DFT results

β-vanadium pentoxide by HSE06 hybrid DFT -> computed band gap 2.9 eV [lab value: V2O5 (Pmmn): band gap = 2.23 eV]
Ca3GaN3 (P63/m) by HSE06 hybrid DFT -> computed band gap 1.9 eV
Ti2VO6 (P42/mnm) by HSE06 hybrid DFT -> computed band gap 2.8 eV
Gd4Bi3 (I-43d) by r2SCAN+rVV10 -> computed band gap 0.0 eV
BaHgSe2 (Pmc21) by G0W0 with spin-orbit coupling -> computed band gap 1.8 eV [lab value: band gap = 1.56 eV (optical diffuse reflectance spectroscopy)]
Zn2AuGaO4 (I-42m) by HSE06 hybrid DFT -> computed band gap 0.6 eV
Hg16Cd15PtO16Se16 (P1) by r2SCAN meta-GGA -> computed band gap 0.0 eV
PbTi2O6 (C2/m) by HSE06 with spin-orbit coupling -> computed band gap 2.2 eV